| Formula | Space group | System | observed | Method | Result |
|---|---|---|---|---|---|
| CdI2-type HfTe₂ | - | - | a = 3.95, c = 6.69 Å (1T) | r2SCAN+D3(BJ) | lattice constant a 3.965 Å; lattice constant c 6.761 Å; density 7.822 g/cm³; mean distance to the nearest neighbour 2.877 Å; shortest distance from Hf to its first shell of neighbours 2.877 Å; longest distance from Hf to its first shell of neighbours 2.877 Å |
| YCrPt₆ | P4/mmm, #123 | - | - | PBEsol | lattice constant a 3.960 Å; lattice constant c 7.962 Å; density 17.44 g/cm³; mean distance to the nearest neighbour 2.740 Å |
| CaAuAs | P6̄m2, #187 | +2.4% uniaxial strain parallel to [11̄00] | - | r2SCAN | lattice constant a 4.425 Å; lattice constant c 4.143 Å; density 7.519 g/cm³; mean distance to the nearest neighbour 2.761 Å; shortest distance from Au to its first shell of neighbours 2.526 Å; longest distance from Au to its first shell of neighbours 2.535 Å |
| TaCo₄Cu | F4̄3m, #216 | - | - | PBEsol | lattice constant a 6.510 Å; density 11.56 g/cm³; mean distance to the nearest neighbour 2.427 Å; shortest distance from Ta to its first shell of neighbours 2.700 Å; longest distance from Ta to its first shell of neighbours 2.819 Å |
| alpha-As2Te3 | C2/m | -2.4% biaxial strain in the (100) plane | As2Te3 (C2/m): a = 14.342, b = 4.016, c = 9.89 Å (300 K, powder X-ray diffraction, on the paper's own axes); unstrained As2Te3 (monoclinic, C2/m): density 6.25 g/cm³ | HSE06+D3 | lattice constant a 14.69 Å; lattice constant b 3.896 Å; lattice constant c 9.703 Å; density 6.386 g/cm³; mean distance to the nearest neighbour 2.676 Å; shortest distance from Te to its first shell of neighbours 2.625 Å |
| Ta₂Si | I4/mcm, #140 | +2.4% uniaxial strain parallel to [110] | unstrained Ta2Si (CuAl2 type, I4/mcm): a = 6.157, c = 5.04 Å; unstrained Ta2Si (tetragonal, I4/mcm): density 13.54 g/cm³ (X-ray density) | r2SCAN | lattice constant a 6.229 Å; lattice constant c 5.012 Å; density 13.33 g/cm³; mean distance to the nearest neighbour 2.599 Å; shortest distance from Si to its first shell of neighbours 2.506 Å; longest distance from Si to its first shell of neighbours 2.666 Å |
| Tl2SeCl4Br2 | I4/mmm | +1.5% biaxial strain in the (001) plane | - | HSE06 | lattice constant a 7.310 Å; lattice constant c 10.22 Å; density 4.798 g/cm³; mean distance to the nearest neighbour 2.708 Å; shortest distance from Se to its first shell of neighbours 2.395 Å; longest distance from Se to its first shell of neighbours 2.559 Å |
| Pd12AuSn3 | P4/mmm | -1% uniaxial strain along [001] | - | r2SCAN | lattice constant a 4.023 Å; lattice constant c 15.76 Å; density 11.91 g/cm³; mean distance to the nearest neighbour 2.798 Å; shortest distance from Pd to its first shell of neighbours 2.774 Å; longest distance from Pd to its first shell of neighbours 2.846 Å |